Calculated properties

Task: estimate the SG4 result for ScRhAs (Pnma) (remark: doubtful: it includes the strain energy of another functional's geometry).
Answer: formation energy -1.16 eV/atom

Task: estimate the HSE06 result for TaNbNi2 (Imma).
Answer: formation energy -0.19 eV/atom

Q: What does PET-MAD-S 1.6 (machine-learned potential) give for V3WRh8 (C2/m)?
A: The formation energy is -0.29 eV/atom.

Q: What does r2SCAN give for Cu4RuY5 (P4/mmm, No. 123)?
A: The formation energy is -0.28 eV/atom.

Q: What does r2SCAN give for Mg6TeSe5 (C2/m, No. 12)?
A: The formation energy is -1.36 eV/atom.

Task: estimate the PBEsol result for Ba2MgAl2As4 (C2/m).
Answer: formation energy -0.83 eV/atom

Q: What does SevenNet-l3i5 (machine-learned potential) give for BaGe7P12 (R-3)?
A: The formation energy is -0.19 eV/atom.

Q: What does vdW-DF-cx give for SnGe2Te3 (P21/m, No. 11) (remark: doubtful: it includes the strain energy of another functional's geometry)?
A: The formation energy is -0.12 eV/atom.

Task: estimate the HSE06 result for AuAgIn (P4/nmm) (remark: doubtful: it includes the strain energy of another functional's geometry).
Answer: formation energy -0.11 eV/atom

Q: What does r²SCAN+SOC give for InZr3B (Pm-3m, No. 221)?
A: The formation energy is -0.52 eV/atom.

Task: estimate the r²SCAN+SOC result for Ir4RuY5 (P4/mmm, No. 123) (remark: doubtful: it includes the strain energy of another functional's geometry).
Answer: formation energy -0.75 eV/atom

Q: What does WC give for AgYS2 (P-421m, No. 113) (remark: doubtful: it includes the strain energy of another functional's geometry)?
A: The formation energy is -1.38 eV/atom.

Q: What does LDA give for V2TiC2 (Immm, No. 71) (remark: doubtful: it includes the strain energy of another functional's geometry)?
A: The formation energy is -0.69 eV/atom.

Q: What does PBEsol give for LiAlSnSe4 (Imma)?
A: The formation energy is -0.74 eV/atom.

Q: What does PBEsol give for NaLiRa2Ag2As4 (C222)?
A: The formation energy is -0.59 eV/atom.

Q: What does r²SCAN+rVV10 give for NiCuSrF6 (C2, No. 5)?
A: The formation energy is -2.77 eV/atom.

Q: What does r2SCAN give for MgHgZn6SeSTe6 (Cm)?
A: The formation energy is -0.65 eV/atom.

Task: estimate the r²SCAN+D3(BJ) result for OsKOCl4 (C2/m, No. 12).
Answer: formation energy -1.26 eV/atom

Q: What does optPBE-vdW give for ordered WSe0.75Te1.25 (Cm, No. 8) (remark: doubtful: it includes the strain energy of another functional's geometry)?
A: The formation energy is -0.19 eV/atom.

Q: What does LDA give for Ir6ZrHf2Sc3 (Cmmm, No. 65) (remark: doubtful: it includes the strain energy of another functional's geometry)?
A: The formation energy is -0.97 eV/atom.

Q: What does r2SCAN give for eta-Ta2N3 (remark: doubtful: the cell's symmetry or starting geometry may have kept it from a lower structure)?
A: The formation energy is -1.23 eV/atom.

Task: estimate the LDA result for GaPd2Ba (R-3m, No. 166) (remark: doubtful: it includes the strain energy of another functional's geometry).
Answer: formation energy -0.65 eV/atom

Q: What does WC give for Zn3NbZr4 (P4/mmm, No. 123) (remark: doubtful: it includes the strain energy of another functional's geometry)?
A: The formation energy is -0.21 eV/atom.

Q: What does PET-MAD-S 1.6 (machine-learned potential) give for Zn4Cd2S3Se3 (Cm, No. 8)?
A: The formation energy is -0.88 eV/atom.

Task: estimate the LDA result for LiAg4Cu (Amm2) (remark: doubtful: it includes the strain energy of another functional's geometry).
Answer: formation energy 0.00 eV/atom

Task: estimate the PBEsol result for AgAu7PtPd2 (Cm, No. 8).
Answer: formation energy -0.04 eV/atom

Task: estimate the r²SCAN+SOC result for ZrPtS3Te (P3m1) (remark: doubtful: it includes the strain energy of another functional's geometry).
Answer: formation energy -1.08 eV/atom

Q: What does optB88-vdW give for Ag2Au2Sr (I4/mmm, No. 139) (remark: doubtful: it includes the strain energy of another functional's geometry)?
A: The formation energy is -0.41 eV/atom.

Task: estimate the HSE06 result for CuAu-ordered InCuS2 (P-4m2, No. 115).
Answer: formation energy -0.64 eV/atom
Experiment gives InCuS2 (I-42d) a formation enthalpy of -222 kJ/mol, or -0.574 eV per atom (give or take 0.034, from 902 to 1,110 K, by Knudsen-cell mass spectrometry).

Q: What does LDA give for SnZrS2Se2 (C2/m, No. 12) (remark: doubtful: it includes the strain energy of another functional's geometry)?
A: The formation energy is -0.90 eV/atom.

Task: estimate the rev-vdW-DF2 result for SnIrPtO6 (Cm).
Answer: formation energy -0.96 eV/atom

Task: estimate the r2SCAN result for Sn2BaGe (I-42m, No. 121).
Answer: formation energy -0.40 eV/atom